Simulation summary

[DFT-r2SCAN] Sc3BiAs [Pnma]: cell volume per atom = 23 Å^3/atom
[DFT-r2SCAN] Ba3ScPt2Zn2O3 [P4/nmm]: cell volume per atom = 21 Å^3/atom
[DFT-r2SCAN] Ni3Ru2Al6 [P-3m1], (01-13)-oriented surface, NM calculation: electron work function = 4.7 eV
[DFT-HSE06] CuV2O6 [Pbam] (remark: the magnetic order is undecided): maximum atomic magnetic moment μ_max = 0.76 μB, saturation magnetic polarisation J_s = 0.09 T; vs lab value: CuV2O6 (P-1): ordered moment = 0.72 μB (for Cu, assuming one of two possible magnetic structures, extrapolated to 0 K, by neutron diffraction, on a powder)